Compound	Symmetry	Case	observed	Theory	Remark	top zone-centre optical mode [cm-1]
LiInO2	I41/amd	-	-	PBEsol	without LO-TO splitting	544
zinc blende gallium mononitride	F4̄3m	-	highest zone-centre phonon 552 cm⁻¹	GFN1-xTB (tight binding)	without LO-TO splitting	409
cubic BaTiO3	Pm-3m	-	BaTiO3 (P4mm): highest zone-centre phonon 519 cm⁻¹ (polycrystal, Raman)	rigid-ion Morse (force field)	without LO-TO splitting	644
2H-silver nickel oxide	P6₃/mmc	-	-	PBE	without LO-TO splitting	552
SnZn2S3	P3m1	-	-	MACE-MPA-0 (machine-learned potential)	without LO-TO splitting	312
tetragonal beryllium zinc oxide (Be₃ZnO₄)	I4̄2m	-	-	PBEsol	without LO-TO splitting	786
tetragonal magnesium lead phosphide (Mg₂PbP₂)	P4̄m2	-	-	LDA	without LO-TO splitting	269
tetragonal Pb₂SSe	P4̄m2	-	-	PBE	without LO-TO splitting	190
ZrAgTeSe	R3m	-	-	PET-OMAD-S (machine-learned potential)	without LO-TO splitting	232
cubic In₄C₃N	Pm3̄m	-	-	PET-OMat-S (machine-learned potential)	without LO-TO splitting	465
cubic lithium aluminum chromium sulfide (LiAlCr₄S₈)	F4̄3m	-	-	MACE-MPA-0 (machine-learned potential)	without LO-TO splitting	397
tetragonal zirconium(IV) silicate	I4₁/amd	-1.5% uniaxial strain parallel to [110]	unstrained ZrSiO4 (zircon, tetragonal, I41/amd): highest zone-centre phonon 1008 cm⁻¹ (Raman spectroscopy)	PBE	without LO-TO splitting	974
SrSc2TiO6	R32	-	-	rigid-ion Morse (force field)	without LO-TO splitting	839
orthorhombic CoNi₃Ge₂Si₂	Pmm2	-	-	PET-OMat-S (machine-learned potential)	doubtful; without LO-TO splitting	418
trigonal beryllium zinc telluride (BeZn₃Te₄)	P3m1	applied [11̄00]–[0001] shear of +5.4%	-	PET-OMat-S (machine-learned potential)	without LO-TO splitting	448
tetragonal Cd₅SeTe₄	I4/mmm	-	-	PBEsol	without LO-TO splitting	143
trigonal GeSi₂	P3m1	ε_biax = -0.8% in the (112̄0) plane	-	Tersoff (force field)	without LO-TO splitting	523
NiSc	Pm-3m	-3% biaxial strain in the (001) plane	-	r2SCAN	without LO-TO splitting	213
wurtzite gallium monoarsenide	-	uniaxial [0001] strain of +1.5%, laterally clamped	GaAs (P63mc): highest zone-centre phonon 267 cm⁻¹ (nanostructure, Raman scattering at room temperature)	MACE-MPA-0+D3(BJ) (machine-learned potential)	without LO-TO splitting	252
rhombohedral RuPt intermetallic	R3̄m	ε_biax = +0.5% in the (0001) plane	-	PET-MAD-S 1.6 (machine-learned potential)	without LO-TO splitting	224
Zn2SeTe	R3m	-3% biaxial strain in the (0001) plane, other dimensions held	-	PBE	without LO-TO splitting	216
Al7P4As3	Cm	-	-	PET-OMAD-S (machine-learned potential)	without LO-TO splitting	423
rutile titanium(IV) oxide	P4₂/mnm	ε_biax = -0.5% in the (001) plane	unstrained TiO2 (rutile, P42/mnm): highest zone-centre phonon 826 cm⁻¹ (Raman)	MACE-MPA-0 (machine-learned potential)	without LO-TO splitting	770
tetragonal RuNi intermetallic	P4/mmm	-	-	LDA	without LO-TO splitting	249
antiperovskite Na₃OCl	-	ε_biax = +1% in the (001) plane	-	r2SCAN	without LO-TO splitting	431
TiSi	Cmmm	-	-	PET-OMAD-S (machine-learned potential)	without LO-TO splitting	369
NbTeSe	-	2D sheet	-	PBEsol	without LO-TO splitting	276
HfNb4C5	R-3m	-	-	PET-OMat-S (machine-learned potential)	without LO-TO splitting	636
CrI3	-	sheet	-	PBE	without LO-TO splitting	245
tetragonal copper indium gallium selenide (Cu₃In₂GaSe₆)	P4̄m2	-	-	SevenNet-0 (machine-learned potential)	without LO-TO splitting	228
rhombohedral NaYAsBr	R3m	under biaxial strain of +2% in the (0001) plane, other dimensions fixed	-	PET-OMAD-S (machine-learned potential)	without LO-TO splitting	196
tetragonal In₆BP₅As₂	I4mm	-	-	PET-OMAD-S (machine-learned potential)	without LO-TO splitting	846